PW91 gives Ca₃Ge₈La in P-4m2, no. 115 a density of states within about 0.4 eV of the Fermi energy of 0.310 states/eV per atom.
DFT (PBEsol) gives Au₂In₃Sb in R3m, no. 160 a density of states within about 0.2 eV of the Fermi energy of 0.363 states/eV per atom.
DFT (PBEsol) predicts that CoFePt₂ in I-4m2, no. 119 has a crystallographic density Dx of 15.92 g cm⁻³, a ⟨dNN⟩ of 2.644 Å, an a of 3.739 Å, a unit cell dimension c of 7.538 Å and an average distance from the Fe site to its 12 nearest neighbors of 2.651 Å.
DFT-LDA gives AgRb₂Sb in Cmcm, no. 63 (+0.8% equibiaxial strain in (100)) an average electron effective mass of 0.22 m0.
PET-OMat-S (machine-learned potential) gives delta-molybdenum mononitride in P6₃mc, no. 186 (-2% equibiaxial strain in (0001)) a cell volume per atom of 9.8 Å³ per atom. Experiment gives unstrained MoN (P63mc) a volume of 10.01 Å³/atom (diffraction).
DFT-LDA gives BiVC2 in R3m a lowest ω_opt(Γ) (< 0 if imaginary) of 84.66 cm^-1.
SCAN gives PtSe₂ (platinum(IV) selenide) in Pa-3, no. 205 a density of states within about 0.4 eV of the Fermi energy of 0.576 states/eV per atom.
HSE06 hybrid DFT predicts that NbO₄Sb in Pnna, no. 52 has a computed E_gap of 3.68 eV. Experimentally, NbO4Sb (Pna21) has a band gap of 3.1 eV (powder, diffuse reflectance).
revPBE predicts that MoN₂V in P6₃/mmc, no. 194 (same cell size and shape as MnMoN₂) has a density of states within about 0.2 eV of the Fermi energy of 0.429 states/eV per atom.
WC predicts that InN₃ScY in I4mm, no. 107 (+2% equibiaxial strain in (100)) (remark: doubtful) has an average electron effective mass of 0.28 m0.
PBE+U gives Mg2CdZnO4 in P3m1 (at 1.5 GPa) (remark: doubtful) an average electronic part of the relative permittivity of 4.099.
DFT (PBEsol) predicts that ordered AlP₀.₅Sb₀.₅ in R3m, no. 160 has an a of 4.106 Å, a unit cell dimension c of 20.24 Å, a crystallographic density Dx of 3.485 g cm⁻³, a ⟨dNN⟩ of 2.450 Å, a minimum first-shell coordination distance d_min of Sb of 2.591 Å and a distance from antimony to the furthest atom in its first coordination sphere of 2.657 Å.
RPBE predicts that alpha-calcium difluoride has a bulk modulus B of 68 GPa. Experiment gives it a bulk modulus of 81 GPa (fluorite, isothermal, diamond anvil cell XRD).
DFT-LDA predicts that O₆Pb₂TaTi in P4/mmm, no. 123 ([110] axis strained uniaxially by +1.6%) (remark: doubtful) has a total magnetic moment per atom of 0.00 μB per atom.
DFT (PBEsol) predicts that ordered Mg₀.₅Zn₀.₅O in Pmc2₁, no. 26 has a lowest ω_opt(Γ) (< 0 if imaginary) of 95.60 cm^-1, an average electronic part of the relative permittivity of 3.764 and a long-wavelength index of refraction (isotropic average) of 1.940.
PBE+U gives BaMn₂O₇Sb₂ in C2, no. 5 a cell volume per atom of 17.3 Å³ per atom.
PET-MAD-S 1.6 (machine-learned potential) gives BP₂Sb in P3m1, no. 156 a formation enthalpy of 0.22 eV atom⁻¹.
PET-OMat-S (machine-learned potential) predicts that ZrTiAs2 in P-6m2 (P-6m2 order with 9% unlike pairs) has a cell volume per atom of 19.0 Å³ per atom.
DFT (PBE) predicts that LuFeB4 in Pbam has a largest on-site spin moment of 0.000 Bohr magnetons.
DFT (PBE) gives beta-Ga2Se3 in Cc (-1% biaxial strain in the (100) plane) an a of 6.826 Å, a unit-cell parameter b of 11.86 Å, a unit cell dimension c of 6.706 Å, a crystallographic density Dx of 4.852 g cm⁻³, a ⟨dNN⟩ of 2.421 Å and a minimum first-shell coordination distance d_min of Se of 2.375 Å. In the lab, Ga2Se3 (Cc) shows a = 6.661, b = 11.652, c = 6.649 Å (X-ray powder diffraction, on the paper's own axes).
r2SCAN meta-GGA gives ordered AlP₀.₅As₀.₅ in Pm, no. 6 a harmonic mean of the directional hole effective masses of 0.310 m0.
DFT (PBE) predicts that oP10-iron tetraboride (P = 10 GPa) has a cell volume per atom of 7.0 Å³ per atom. When FeB4 (Pnnm) at ambient pressure is measured, the volume is 7.28 Å³/atom (diffraction).
DFT (PBE) gives a sheet of CdMnCl4 (+2% uniaxial strain in its plane, at right angles to a shortest lattice vector) a total magnetic moment per atom of 0.83 μB per atom.
PET-OMat-S (machine-learned potential) predicts that γ′-Fe4C in Pm-3m (remark: without LO-TO splitting) has a top zone-centre optical mode of 656 cm^-1.
SevenNet-l3i5 (machine-learned potential) predicts that ScGa2AlO6 in R3 has an elastic constant C44 of 75.46 GPa, a polycrystalline Poisson's ratio ν (Hill average) of 0.307, an isotropic aggregate VP of 7.774 km/s, a speed of sound (shear waves, polycrystal) of 4.103 km/s and a Debye temperature from elastic constants of 631.0 K.
DFT (PBE) predicts that TiPtNi2Si4 in Pm has a density of states within about 0.2 eV of the Fermi energy of 0.472 states/eV per atom.
DFT (PBEsol) predicts that PdPt₃Si₄ in Amm2, no. 38 ([010] axis strained by +2%, remaining dimensions unchanged) (remark: doubtful) has a density of states within about 0.2 eV of the Fermi energy of 0.144 states/eV per atom.
optB86b-vdW gives a two-dimensional crystal of ordered MoS₀.₅Se₁.₅ (both in-plane lattice constants changed by +0.8%) an average electron effective mass of 0.48 m0.
HSE06 hybrid DFT gives N₂NbV in P4/mmm, no. 123 a total magnetic moment per atom of 0.59 μB per atom.
RPBE gives AgLiO₆Ta₂ in Cmmm, no. 65 (P = 6 GPa) a computed E_gap of 1.51 eV.
PBE+D3(BJ) predicts that Hf₂S₆Zr in P-3m1, no. 164 (remark: without LO-TO splitting) has a top zone-centre optical mode of 349 cm^-1.
HSE06@PBE gives WMoSe4 in Pmma (-0.5% biaxial strain in the (001) plane) a computed E_gap of 1.18 eV. As measured, Mo0.5W0.5Se2 (monolayer, P63/mmc) has an optical gap of 1.63 eV (monolayer, 12 K, photoluminescence).